DFT results

PBEsol+D3(BJ) run on ordered In0.5Ga0.5As (P3m1, No. 156) finished: volume = 24.8 Å³/atom
DFT-LDA run on Pt2GeSi (Pmc21), +2% biaxial strain in the (001) plane finished: density of states within about 0.2 eV of the Fermi level = 0.287 states/eV per atom
PET-OMAD-S (machine-learned potential) run on CdCaAsBr (Pmm2, No. 25) (remark: without LO-TO splitting) finished: top optical phonon = 248 cm-1
LDA (VWN) run on nickel monosilicide (Pmmn, No. 59), -2.25% axial strain along [100] at fixed cross-section finished: density of states within about 0.2 eV of the Fermi level = 0.266 states/eV per atom, mean Fermi velocity = 5.925 10⁵ m/s
DFT (PBEsol) run on Al2ZnSiN4 (Pm, No. 6) finished: mean electron mass = 0.31 m_e
PET-MAD-S 1.6 (machine-learned potential) run on AlW4Nb2Ta (P4/mmm, No. 123) finished: shear modulus (Hill average) = 86.32 GPa, Young's modulus (Hill average) = 227.5 GPa, elastic constant C11 = 332.6 GPa, elastic constant C12 = 133.9 GPa, elastic constant C13 = 159.6 GPa, elastic constant C33 = 299.4 GPa
DFT (PBE) run on MnGe3S2Se2 (Imm2), +1.5% biaxial strain in the (001) plane finished: net moment = 0.62 μB/atom
PET-OMat-S (machine-learned potential) run on Zr2PbBaO6 (P4/mmm, No. 123), +3% axial strain along [110] at fixed cross-section finished: energy relative to the unstrained cell = 10.35 meV/atom, uniaxial stress, positive in tension = 7.178 GPa
DFT (PBEsol) run on Heusler ZnNi2Ge finished: lattice constant a = 5.723 Å, density = 9.049 g/cm³, mean distance to the nearest neighbour = 2.478 Å
DFT (PBE) run on germanium, freestanding sheet (remark: doubtful) finished: work function = 4.74 eV
SevenNet-l3i5+D3(BJ) (machine-learned potential) run on ordered Ge0.5Si0.5O2 (P-6m2, No. 187) finished: volume = 19.0 Å³/atom
SCAN run on PdSn4 (Ccce) (remark: doubtful: it includes the strain energy of another functional's geometry) finished: energy of formation = -0.19 eV/atom; vs experimental value: formation enthalpy = -135 kJ/mol
PET-OMAD-S+D3(BJ) (machine-learned potential) run on 4H-carborundum, initial space group P63mc finished: energy relative to the P3m1 structure = 0.04 meV/atom
DFT (PBEsol) run on ScAlN2 (P4/mmm), on the lattice of ScGaN2 finished: theoretical smallest direct gap = 0.757 eV
PBE+U run on GaCo3Eu3 (Cmcm, No. 63) finished: largest spin moment on one atom = 6.820 μB
LAK run on Mg2ZnO3 (P63mc) finished: theoretical band gap = 2.82 eV
MEAM (force field) run on Co3Fe (P-6m2, No. 187) finished: volume = 11.2 Å³/atom
rigid-ion Morse (force field) run on TiMg2GeO6 (R3, No. 146), +1.6% (0001) biaxial strain finished: volume = 10.5 Å³/atom
DFT (PBE) run on ordered CuGa0.5Al0.5S2 (I-4, No. 82), +0.75% (001) biaxial strain finished: hole mass (harmonic mean over directions) = 0.528 m_e, energy relative to the unstrained cell = 0.550 meV/atom, mean in-plane stress, positive in tension = 0.676 GPa
DFT-LDA run on MgZnO2 (P-4m2) finished: lowest optical phonon at the zone centre (negative if imaginary) = 184.8 cm⁻¹, mean electronic relative permittivity = 3.709, long-wavelength refractive index (mean over directions) = 1.926, birefringence (extraordinary less ordinary index) = -0.029
DFT (PBEsol) run on SnZrS4 (Cmmm, No. 65) finished: volume = 22.8 Å³/atom
DFT (PBEsol) run on PtCo3Si8 (Pmmm, No. 47) finished: volume = 13.3 Å³/atom
DFT (PBE) run on SnSb7 (R3m, No. 160) finished: lowest optical phonon at the zone centre (negative if imaginary) = 39.29 cm⁻¹
PET-OMAD-S (machine-learned potential) run on Ta5TiC6 (P-3m1, No. 164) (remark: without LO-TO splitting) finished: top optical phonon = 701 cm-1